WO2Br2 (Fmm2); optB86b-vdW; net magnetic moment μ 0.0 Bohr magnetons per atom
bunsenite (nickel oxide); PBEsol, harmonic; lowest Γ-point optical phonon frequency (PBEsol, negative if imaginary) 323 cm^-1; GGA-PBEsol frequency of the top Gamma-point phonon excluding the LO shift 373 cm^-1; PBEsol frequency of the softest cell-doubling mode (negative values denote imaginary modes) 163 cm^-1; largest imaginary phonon frequency from PBEsol (shown as negative, 0 if none) 0 cm^-1; maximum phonon frequency (PBEsol) 439 cm^-1; centroid of the PBEsol phonon density of states 280 cm^-1 [lab value: highest zone-centre phonon 399 cm⁻¹ (at room temperature, by infrared reflectivity, on a single crystal)]